CHGNet 0.3.0+D3(BJ) (machine-learned potential) gives Sr2NCl (strontium nitride chloride) [R-3m] (biaxially strained by +1% in the (0001) plane) a cell volume per atom of 22.8 Å³ per atom. When unstrained Sr2NCl (R-3m) is measured, the volume is 22.81 Å³/atom (diffraction).
revPBE gives In3BN4 [Pm] (remark: doubtful: the gap is so narrow that the bands may be inverted) an electron effective mass of 0.07 m₀.
r²SCAN+rVV10 gives SnGeO2 [P4/nmm] (biaxially strained by -0.8% in the (001) plane) an electron effective mass of 0.26 m₀.
PW91 gives Ga3PAs2 [I-4m2] an electron effective mass of 0.03 m₀.
PET-OMat-S (machine-learned potential) predicts that LaFeTe3 [Pm-3m] has a cell volume per atom of 28.0 Å³ per atom.
DFT (PBEsol) gives TaVCN [Pmm2] a net magnetization of 0.00 μB per atom.
DFT (PBEsol) predicts that Ti3SiO8 [C2/m] has a hole effective mass mh* harmonically averaged over directions of 2.156 m₀.
DFT-LDA predicts that KF [Fm-3m] has a cell volume per atom of 17.1 Å³ per atom. In the lab, it shows a volume of 19.11 Å³/atom (diffraction).
DFT (r2SCAN) predicts that Au2CuSn3 [C2/m] has a cell volume per atom of 21.5 Å³ per atom.
DFT (PBE) predicts that TiPtSi [F-43m] has a lattice parameter a of 5.902 angstrom, a density ρ of 8.758 g/cm^3 and an average nearest-neighbour interatomic distance of 2.556 angstrom.
DFT (PBE) predicts that Ca3Fe2AlSi3 [P63/mmc] has a formation enthalpy of -0.20 eV atom⁻¹.
PBEsol+D3(BJ) predicts that KMgAs [P4/nmm] has a hole effective mass mh* harmonically averaged over directions of 0.616 m₀.
DFT (PBEsol) gives Ta5Pt3Si8 [Pm] (+2.25% biaxial strain parallel to (001), zero out-of-plane strain) a theoretical band gap Eg of 0.00 eV.
DFT-LDA predicts that PbSi7C8 [P3m1] (uniaxial strain ε = +1.5% along [0001]) has a mean transverse strain ε_trans of -0.160 %.
DFT-LDA predicts that GeGa2Te4 [I-4m2] (remark: doubtful: it includes the strain energy of another functional's geometry) has a formation enthalpy of -0.07 eV atom⁻¹.
DFT (PBEsol) predicts that Ba4Ti3O10 [Cmce] (uniaxial strain ε = -2.25% along [010]) has a longest center-to-vertex distance in the Ba coordination polyhedron of 2.845 angstrom and a mean transverse strain ε_trans of 0.476 %.
DFT (PBEsol) gives PbTiCSn [P3m1] (at 2 GPa) a DOS within ~0.4 eV of EF of 0.580 states/eV per atom.
DFT (PBE) predicts that cubic Y2O3 [Ia-3] has a polycrystalline Poisson's ratio ν (Hill average) of 0.303, a longitudinal acoustic velocity (polycrystalline average) of 6.686 km s⁻¹, a S-wave velocity of the polycrystalline material of 3.556 km s⁻¹ and a θD from elastic constants of 478.3 K. As measured, it has a Poisson's ratio of 0.3, a longitudinal speed of sound of 6.88 km/s (at room temperature, by a pulse-echo method, on a polycrystal), a transverse speed of sound of 3.712 km/s (polycrystal, 99.7% dense, ultrasonic) and a Debye temperature of 451 K.
DFT (PBEsol) predicts that TaNbO5 [P2/m] (biaxially strained by -1.5% in the (100) plane) (remark: doubtful) has an electron effective mass of 0.70 m₀.
WC gives FeO [Fm-3m] (+2.4% biaxial strain in the (111) plane) a net magnetization of 2.00 μB per atom.
DFT (PBEsol) gives Pb2HfSnO6 [I4/m] a formation enthalpy of -2.09 eV atom⁻¹.
DFT (PBEsol) gives In2Ga2PAs3 [Pm] (-3.6% biaxial strain parallel to (001), zero out-of-plane strain) an average nearest-neighbour interatomic distance of 2.405 angstrom, a min. P–1NN distance of 2.323 angstrom and a longest center-to-vertex distance in the P coordination polyhedron of 2.508 angstrom.
DFT (r2SCAN) gives an atomically thin sheet of Sn3PbS2Se2 a theoretical band gap Eg of 1.39 eV.
DFT (PBE) gives Pb2AlTaO6 [P4/mmm] (biaxially strained by +0.5% in the (001) plane) (remark: doubtful) an electron effective mass of 0.44 m₀.